LiC (Immm), -0.75% biaxial strain in the (100) plane; DFT (LDA); me* 0.54 mₑ
Sn2GeSi3N8 (#6), biaxial ε∥ = -1%, (010) plane; DFT-PBE; total energy per atom referenced to zero strain 2.819 meV atom⁻¹; mean biaxial stress (tension positive) -3.386 GPa
CuAu-ordered GaAs0.5Sb0.5, biaxial ε∥ = +1.2%, (001) plane; r2SCAN+SOC; total energy per atom referenced to zero strain 2.355 meV atom⁻¹; mean biaxial stress (tension positive) 1.200 GPa
Ag2InScO4 (P-3m1); PET-MAD-S 1.6 (machine-learned potential); volume 14.3 A^3/atom
Ti2PbSnO6 (#148); SevenNet-l3i5 (machine-learned potential); ΔEf -2.14 eV atom⁻¹
β-gallium nitride; DFT-r2SCAN; volume 11.4 A^3/atom [lab value: GaN (P63mc): volume 11.52 Å³/atom (diffraction)]
cuprite (cuprous oxide); DFT-PBE; lowest optical-branch frequency at the BZ center (negative for an imaginary mode) 68.99 1/cm
MgV2O4 (I41/amd); DFT-PBEsol; mean density of states in a window of roughly ±0.4 eV centred on EF 0.624 states/eV per atom
InPS4 (#82), +3% strain along the [100] axis, no transverse cell relaxation; DFT (LDA); me* 0.45 mₑ
Tl3TaSe4 (I-43m); HSEsol; calculated Eg (direct) 2.883 eV
TiNbCuAl5 (#123); DFT-PBEsol; ΔEf -0.27 eV atom⁻¹
Ca3Ag3AsP2 (#190); DFT (LDA) (remark: doubtful: it includes the strain energy of another functional's geometry); ΔEf -0.84 eV atom⁻¹
Hf2ZrSe6 (#164), biaxial ε∥ = +2.4%, (0001) plane; PET-OMat-S+D3(BJ) (machine-learned potential); total energy per atom referenced to zero strain 11.54 meV atom⁻¹; mean biaxial stress (tension positive) 3.041 GPa
ZnS (P3m1), -1.2% biaxial strain in the (0001) plane; DFT-r2SCAN; cell parameter a 3.763 Å; cell length c 25.08 Å; ρ_calc 4.208 g/cm³; average distance from each atom to its closest neighbor 2.318 Å; smallest first-neighbour distance of sulfur 2.318 Å; largest S–ligand distance in the first coordination shell 2.329 Å [lab value: unstrained ZnS (wurtzite, P63mc): density 4.09 g/cm³ (natural mineral)]
PbSi5C6 (#156); GFN1-xTB (tight binding); calculated Eg (direct) 2.213 eV
cubic perovskite strontium manganite, at a pressure of 4.5 GPa; rVV10; calculated band gap Eg 0.00 eV [lab value: SrMnO3 (4H hexagonal perovskite, P63/mmc): band gap 2.5 eV (film, UV-Vis transmission)]
AlBN2 (#25), at a pressure of 4 GPa; r2SCAN+D3(BJ); cell parameter a 2.732 Å; unit cell dimension b 6.268 Å; cell length c 9.906 Å; ρ_calc 2.577 g/cm³; average distance from each atom to its closest neighbor 1.536 Å; smallest first-neighbour distance of nitrogen 1.410 Å
ordered Ge0.75Si0.25O2 (#12); DFT (LDA); calculated band gap Eg 2.27 eV
CdSn4S5 (#139), biaxial ε∥ = +0.75%, (001) plane; DFT-PBEsol; (001) out-of-plane strain -0.161 %
MgZn3O4 (P3m1), +1% uniaxial strain along [0001]; DFT-PBEsol; harmonic average of the effective mass of holes over crystal directions 0.617 mₑ; total energy per atom referenced to zero strain 0.444 meV atom⁻¹; uniaxial stress (+ tensile, − compressive) 1.337 GPa
ordered In0.25Al0.75N (#156), lattice parameters set to InGa3N4 values; DFT-PBEsol; average distance from each atom to its closest neighbor 1.951 Å; average distance from the Al site to its 4 nearest neighbors 1.962 Å
GeSiO4 (C2), +2.4% biaxial strain in the (001) plane, other dimensions held; DFT-PBEsol; me* 0.58 mₑ
Na6S5O (P31m), -1.5% biaxial strain in the (0001) plane; DFT-PBE; calculated band gap Eg 0.91 eV
sinoite (disilicon dinitride oxide), biaxial ε∥ = -2%, (010) plane; DFT-PBEsol; largest Si–ligand distance in the first coordination shell 1.727 Å; (010) out-of-plane strain 0.846 %